DFT results

| formula | space group | theory | volume per atom [Å³/atom] | experiment |
|---|---|---|---|---|
| cubic NaBaCoH6 | #216 | r2SCAN meta-GGA | 12.1 | - |
| rhombohedral BaZr(BO3)2 | #167 | HSE06 hybrid DFT | 13.2 | BaZr(BO3)2 (R3c): volume = 13.07 Å³/atom (diffraction) |
| monoclinic CF4 | #15 | r²SCAN+rVV10 | 11.8 | volume = 13.32 Å³/atom (diffraction) |
| triclinic Gd3CuO6 | #2 | r²SCAN+U+rVV10 | 13.2 | - |